Calculated properties

- Rb3LuF6(010) surface (space group #12), 13.1 Å thick layer: rev-vdW-DF2 electron affinity χ 2.16 eV
- Ag2GeS2Se(110) surface (space group #36), 12.0 Å thick layer: DFT (PBEsol) electron affinity χ 4.61 eV
- ordered WS1.5Te0.5, vanadium replacing tungsten (next to 5 S and 1 Te) in a sheet, 1 in every 12 substituted: DFT (PBEsol) (remark: doubtful) electron affinity χ 5.65 eV
- Bi2Se2Te, sulfur replacing selenium (3-fold site) in a sheet, dopant: S, 7.14%: BLYP (remark: doubtful) electron affinity χ 4.10 eV
- BaCaSi(100) surface (space group #62), 12.7 Å thick layer: HSE06 hybrid DFT electron affinity χ 3.64 eV
- ZrSe2 (space group #166), 2D sheet, N = 3 layers: rVV10 electron affinity χ 5.39 eV; vs experiment: ZrSe2 (P-3m1): electron affinity = 5.02 eV ((001) face, photoemission threshold minus known band gap)
- ordered Ga1.5Al0.5NP(11-20) surface (space group #160), 7.0 Å thick layer: r²SCAN+SOC electron affinity χ 4.22 eV
- VO2(100) surface (space group #63), 8.4 Å thick layer: HSE06 hybrid DFT (remark: doubtful) electron affinity χ 4.97 eV
- AgInHfS3 (space group Cmcm), (110) surface, 7.0 Å film: HSE06 hybrid DFT electron affinity χ 3.88 eV
- InGaSe3(010) surface (space group #9), 17.9 Å thick layer: HSE06 hybrid DFT electron affinity χ 4.45 eV
- GaSF, neutral S vacancy in a sheet, 48-atom cell: WC (remark: doubtful) electron affinity χ 4.48 eV
- ordered MgS0.5Te0.5(110) surface (space group #122), 10.7 Å thick layer: HISS electron affinity χ 2.89 eV
- BaCu2S2 (space group Pnma), (001) surface, 20.4 Å film: DFT (PBEsol) electron affinity χ 1.96 eV
- Hg3S2Se(010) surface (space group #9), 19.0 Å thick layer: r²SCAN+D3(BJ)-ATM electron affinity χ 5.26 eV
- CdHg2SeTe2 (space group Imm2), (100) surface, 4.5 Å film: DFT-LDA electron affinity χ 4.18 eV
- ordered In0.2Ga0.8P0.2As0.8(11-20) surface (space group #160), 4.0 Å thick layer: HSE06 hybrid DFT electron affinity χ 3.43 eV